Simulation summary

Crystal  Symmetry  Theory  Bulk modulus B [GPa]  measured
K2Ca(CO3)2  R-3m  PBEsol, Reuss's bound, as under hydrostatic pressure  44  bulk modulus 48.8 GPa (single crystal, 298 K, single-crystal synchrotron XRD in helium to 6 GPa)